Calculated properties

- ZnAl2O4 spinel [Fd-3m], -1.6% uniaxial strain along [001]: DFT-PBE V/N 9.7 Å3/atom [measured: unstrained ZnAl2O4 (Fd-3m): volume = 9.46 Å³/atom (diffraction)]
- YMoSe3 [P3m1]: DFT (LDA) total magnetic moment per atom 0.00 μ_B/atom
- Ce3Sn [Pm-3m]: DFT-PBEsol total magnetic moment per atom 0.48 μ_B/atom
- MgHfO3 [R3c]: DFT-PBE (remark: doubtful: it includes the strain energy of another functional's geometry) heat of formation -3.14 eV atom⁻¹
- Ti2Te3 [P-31c]: DFT (LDA) computed band gap 0.00 eV
- HfZr3Ti2N6 [Cm], +1% biaxial strain in the (001) plane: DFT (r2SCAN) V/N 11.3 Å3/atom
- NbMoPt4Si6 [Pm], -1.5% [010] uniaxial strain: DFT-PBEsol computed band gap 0.00 eV
- ZrSe3 [P21/m], +1.5% uniaxial strain along [100]: r2SCAN+D3(BJ) V/N 24.2 Å3/atom [measured: unstrained ZrSe3 (P21/m): volume = 23.89 Å³/atom (diffraction)]
- wurtzite GaAs [P63mc]: DFT-PBE calculated density 5.067 g/cm3, mean NN distance 2.485 Å, lattice parameter along the a axis 4.050 Å, lattice constant c 6.675 Å, shortest interatomic distance involving Ga 2.485 Å [measured: a = 3.989, c = 6.564 Å (powder); GaAs (cubic, F-43m): density = 5.32 g/cm³ (298 K)]
- CrO2 [Pnma], AFM, alternating (010) planes: DFT-PBE (remark: doubtful: it includes the strain energy of another functional's geometry) energy referenced to the state obtained from a ferromagnetic (FM) initial guess 219.0 meV per Cr atom
- ordered In0.5Al0.5Sb [P-4m2], +4.5% shear deformation between [001] and [110]: PET-MAD-S 1.6 (machine-learned potential) lowest Γ-point phonon frequency excluding acoustic modes (imaginary reported as negative) 48.82 cm-1
- InGaAl2Sb4 [R3m]: SevenNet-l3i5 (machine-learned potential) V/N 31.6 Å3/atom
- ordered W0.5Mo0.5S2 [P-6m2], biaxially strained by +2% in the (0001) plane, cell otherwise fixed: hybrid DFT (HSE06) computed band gap 1.13 eV [measured: unstrained W0.5Mo0.5S2 (alloy, P63/mmc): band gap = 1.4 eV (photoluminescence at ambient conditions)]
- Ca2BiNbO6 [Pmm2]: DFT-PBE computed minimum direct band gap 1.897 eV
- w-BN [P63mc], +1.5% uniaxial strain along [0001]: DFT-PBE V/N 6.1 Å3/atom [measured: unstrained BN (F-43m): volume = 5.91 Å³/atom (diffraction)]
- 2H-SiC, -1.5% strain along the [0001] axis, no transverse cell relaxation: non-SCC DFTB (tight binding) (remark: without LO-TO splitting) ω_max(Γ) 865 cm-1 [measured: unstrained SiC (3-layer polytype, F-43m): highest zone-centre phonon = 795 cm⁻¹ (Raman)]
- CdCl2 [R-3m], (0001)-plane biaxial strain: +1%: PBE+D3(BJ) total (electronic + ionic) dielectric constant 7.2
- SiO2 [P6222], (0001)-plane biaxial strain: +2.4%: DFT-PBEsol average of the two in-plane principal stresses (tension taken as positive) 3.397 GPa
- Zn3SSe2 [I-4m2], -1% [001] uniaxial strain: DFT-PBEsol lattice parameter along the a axis 3.937 Å, lattice constant c 16.46 Å, calculated density 5.028 g/cm3, mean NN distance 2.385 Å, minimum first-shell coordination distance d_min of S 2.344 Å, longest S bond length in the first coordination shell 2.344 Å
- TiHf2VO8 [Pmmm]: DFT-PBE (remark: doubtful: it includes the strain energy of another functional's geometry) heat of formation -3.07 eV atom⁻¹
- ordered Ga0.2Al0.8Sb [Cm], (100)-plane biaxial strain: -1.2%: DFT-PBE effective mass of electrons 0.17 m₀
- TaVN2 [P-6m2], ordered P-6m2 structure with 33% unlike-atom pairs: DFT-PBEsol V/N 11.2 Å3/atom
- InGaPAs [I212121], -1% [010] uniaxial strain: DFT-PBE V/N 25.3 Å3/atom
- ordered GaTe0.5Se0.5 [P-6m2], 1 GPa: DFT (LDA) V/N 25.4 Å3/atom